DFT results

1. Na₂CuPS₄ (I4̄): LDA (remark: doubtful) harmonic mean of the directional hole effective masses 1.589 mₑ
2. MnSiO₃ (R3̄), -0.8% biaxial strain in the (0001) plane: r2SCAN total magnetic moment per atom 0.00 μB per atom
3. Ti3Si3Mo2Ru4 (I4/mmm): r2SCAN+SOC mean atomic volume 13.7 Å³ per atom
4. LiBaZnF₆ (P312): vdW-DF-cx mean atomic volume 14.7 Å³ per atom
5. TiWNi₂Zn₂ (P3̄m1): r2SCAN+rVV10 calculated E_g 0.00 eV
6. Li₃NbO₄ (I4/mmm), at 6 GPa: DSH calculated E_g 3.37 eV
7. MgCdZn₃S₅ (R3m), +2% biaxial strain in the (0001) plane, other dimensions held: PET-OMat-S (machine-learned potential) strain energy E_s 7.413 meV/atom, average in-plane normal stress (+ tensile, − compressive) 2.601 GPa
8. Cd₃HgTe₄ (P3m1): PBEsol lowest zone-center optical phonon frequency (negative if imaginary) 19.95 cm^-1, lattice thermal conductivity (κ_xx + κ_yy + κ_zz)/3 at 300 K 2.291 W m-1 K-1, phonon thermal conductivity perpendicular to the c-axis at 300 K 2.380 W m-1 K-1, κ_L along the c axis at 300 K 2.113 W m-1 K-1, average lattice thermal conductivity of the isotopically pure crystal at 300 K 2.311 W m-1 K-1
9. Ti₂V₃Fe (R3̄m): PBEsol (remark: without LO-TO splitting) top zone-centre optical mode 403 cm^-1
10. In2BN2As (P3m1): r2SCAN mass density 6.021 g/cm³, mean distance to the closest neighbouring atom 1.932 Å, cell parameter a 3.293 Å, c 20.17 Å, mean first-shell distance at the B site 1.471 Å
11. face-centered cubic Al, -3.6% uniaxial strain along [111]: MEAM (force field) mean atomic volume 16.4 Å³ per atom; vs measured: unstrained Al (Fm-3m): volume = 16.41 Å³/atom (diffraction)
12. Zr₄AuSnC₂ (P6̄m2): r2SCAN E_f -0.86 eV per atom